Computed values

PET-MAD-S 1.6 (machine-learned potential) run on Fr2NbSeCl5 (space group I4mm) (remark: without LO-TO splitting) finished: maximum zone-center phonon frequency (no LO-TO splitting) = 342 1/cm
r2SCAN+D4 run on BiAgFr2Br2Cl4 (space group I4/mmm) (remark: without LO-TO splitting) finished: maximum zone-center phonon frequency (no LO-TO splitting) = 254 1/cm
DFT-PBEsol run on GaAlAsBi (space group P3m1) (remark: without LO-TO splitting) finished: maximum zone-center phonon frequency (no LO-TO splitting) = 310 1/cm
DFT-HSE06 run on AgPt5 (space group P4/mmm) (remark: without LO-TO splitting) finished: maximum zone-center phonon frequency (no LO-TO splitting) = 191 1/cm
r2SCAN+rVV10 run on HgGaBr (space group P3m1) (remark: without LO-TO splitting) finished: maximum zone-center phonon frequency (no LO-TO splitting) = 114 1/cm
optB88-vdW run on BaO3 (space group Aea2) (remark: without LO-TO splitting) finished: maximum zone-center phonon frequency (no LO-TO splitting) = 840 1/cm
DFT-PBEsol run on ZrKCsF6 (space group P312) (remark: without LO-TO splitting) finished: maximum zone-center phonon frequency (no LO-TO splitting) = 559 1/cm
PET-MAD-S 1.6 (machine-learned potential) run on In3GaSb4 (space group P-43m) (remark: without LO-TO splitting) finished: maximum zone-center phonon frequency (no LO-TO splitting) = 193 1/cm
DFT-PBEsol run on CdS (space group R3m) (remark: without LO-TO splitting) finished: maximum zone-center phonon frequency (no LO-TO splitting) = 294 1/cm [experimental value: CdS (F-43m): highest zone-centre phonon 246 cm⁻¹ (film, 4.1 nm, 100 K, in situ resonant Raman)]
r2SCAN+D4 run on 9R-BaSiO3, -4.5% uniaxial strain along [1-100] (remark: without LO-TO splitting) finished: maximum zone-center phonon frequency (no LO-TO splitting) = 829 1/cm
MACE-MPA-0+D3(BJ) (machine-learned potential) run on t-Se (remark: without LO-TO splitting) finished: maximum zone-center phonon frequency (no LO-TO splitting) = 205 1/cm [experimental value: highest zone-centre phonon 29.5 meV, or 238 cm⁻¹ (trigonal, A1 mode, Raman)]
DFT-HSE06 run on TlScLi2S2Se2 (space group P1), -1.5% uniaxial strain along [010] (remark: without LO-TO splitting) finished: maximum zone-center phonon frequency (no LO-TO splitting) = 352 1/cm
DFT-r2SCAN run on Au2Cs3I (space group Immm) (remark: without LO-TO splitting) finished: maximum zone-center phonon frequency (no LO-TO splitting) = 84 1/cm
DFT-r2SCAN run on Zn3PbS2Te2 (space group R3m) (remark: without LO-TO splitting) finished: maximum zone-center phonon frequency (no LO-TO splitting) = 297 1/cm
DFT-r2SCAN run on ZnSc2Ta3 (space group P4/mmm) (remark: without LO-TO splitting) finished: maximum zone-center phonon frequency (no LO-TO splitting) = 211 1/cm
r2SCAN+D4 run on SrZnO2 (space group P3121) (remark: without LO-TO splitting) finished: maximum zone-center phonon frequency (no LO-TO splitting) = 648 1/cm